H$_2$KN$_3$O$_9$ (P1) | r2SCAN+D3 | average volume per atom: 11.8 A^3/atom
FO$_4$Sb$_4$ (Cm), NSP calculation | r2SCAN+rVV10 | average volume per atom: 19.1 A^3/atom
C$_2$Nd$_{28}$O$_{41}$ (P3) | DFT-r2SCAN | average volume per atom: 15.6 A^3/atom
MgHg2S3 (Imm2) | r2SCAN+rVV10 | average volume per atom: 24.5 A^3/atom
DyAuS$_2$ (dysprosium gold sulfide) (R$\bar{3}$m) | DFT-HSE06 | average volume per atom: 26.9 A^3/atom
intermetallic Ti$_2$Ga$_2$Al$_5$ (I4/mmm) | DFT-r2SCAN | average volume per atom: 15.9 A^3/atom
CuGeS$_7$Tm$_3$ (P6$_3$) | DFT-r2SCAN | average volume per atom: 19.9 A^3/atom
intermetallic IrPt$_4$ (R$\bar{3}$m) | DFT-r2SCAN | average volume per atom: 15.1 A^3/atom
Sr$_3$Nb$_2$O$_7$ (strontium niobium oxide) (Cmcm) | DFT-r2SCAN | average volume per atom: 14.0 A^3/atom
NiOs$_{15}$As$_{32}$ (nickel osmium arsenide) (C2/m) | DFT-r2SCAN | average volume per atom: 17.0 A^3/atom
D8m Cr$_5$Si$_3$ | DFT-r2SCAN | average volume per atom: 12.2 A^3/atom [measured: volume = 12.18 Å³/atom (diffraction)]
Au$_2$C$_6$Si$_2$Ti$_9$ (R$\bar{3}$m) | DFT-r2SCAN | average volume per atom: 12.5 A^3/atom
MgTiV$_2$O$_8$ (magnesium titanium vanadium oxide) (C2/m) | DFT-HSE06 | average volume per atom: 12.1 A^3/atom
SrNb$_2$O$_6$ (strontium niobium oxide) (P$\bar{3}$1m) | DFT-r2SCAN | average volume per atom: 14.4 A^3/atom [measured: SrNb2O6 (P21/c): volume = 13.18 Å³/atom (diffraction)]
intermetallic Sc$_4$Ru$_3$Sn (P4/mmm) | DFT-PBEsol | average volume per atom: 17.2 A^3/atom
Cu$_2$Ge$_2$K$_2$Se$_6$Sr (C2) | r2SCAN+rVV10 | average volume per atom: 27.8 A^3/atom